Task: estimate the HSE06 result for KClO₃ (potassium chlorate) in Pnma.
Answer: theoretical Eg^dir 7.34 eV
In the lab, KClO3 (P21/m) shows a band gap of 8.0 eV (reflection and photoemission yield spectra).